First-principles data

GGA-PBEsol run on Sc2RuCu2 (space group I4/mmm) finished: lowest optical phonon at the zone centre (negative if imaginary) = 124.4 cm⁻¹
SCAN run on Co2NiCdN (space group P4/mmm) (remark: doubtful: the cells may be in different spin or electronic states, so their differences needn't come from the stated change) finished: magnetic moment = 0.59 μB/atom
PET-OMat-S (machine-learned potential) run on D022 NbPd3 (space group I4/mmm), biaxial ε_∥ = -1%, (110) plane finished: volume = 15.5 Å³/atom [experiment: unstrained NbPd3 (I4/mmm): volume 14.90 Å³/atom (diffraction)]
HSE run on Ag2GeTe2O (space group Cmc2_1) finished: formation energy = -0.49 eV/atom